DFT-r2SCAN run on NbLi₃S₂Se₂ [Cmm2], (100) biaxial strain, ε = +0.8% (remark: doubtful) finished: hole mass (harmonic mean over directions) = 1.894 m_e
rSCAN run on Mg3CuN [Pm-3m] finished: volume = 14.7 Å³ per atom
r2SCAN+D3(BJ) run on C5H10N10O2 [P-1] (remark: without LO-TO splitting) finished: highest zone-center phonon = 3243 cm⁻¹
HSEsol+SOC run on PtCuGaAl intermetallic [F4̄3m] finished: lowest optical phonon at the zone centre (negative if imaginary) = 96.15 cm⁻¹
M06-SX run on lutetium oxide Lu₂O₃ [R3̄c] finished: calculated smallest direct gap = 5.872 eV, hole mass (harmonic mean over directions) = 1.145 m_e; vs experimental value: Lu2O3 (Ia-3): band gap 5.5 eV
PET-OMAD-S+D3(BJ) (machine-learned potential) run on Cd2As3I [C2/c], +1% biaxial strain in the (010) plane finished: volume = 25.1 Å³ per atom; vs experimental value: unstrained Cd2As3I (C2/c): volume 26.35 Å³/atom (diffraction)
GLLB-SC run on WSBr₄ [P1̄], at a pressure of 0.5 GPa finished: calculated band gap = 2.29 eV
DFT (LDA) run on rhombohedral LaFeO3 [R-3c], +2% uniaxial strain along [11-20] (remark: doubtful: the cells may differ in a second way, such as a distortion that only some of them made, so their differences needn't come from the stated change) finished: density of states within about 0.2 eV of the Fermi level = 0.474 states/eV per atom, spin polarisation near the Fermi level = -48.41 %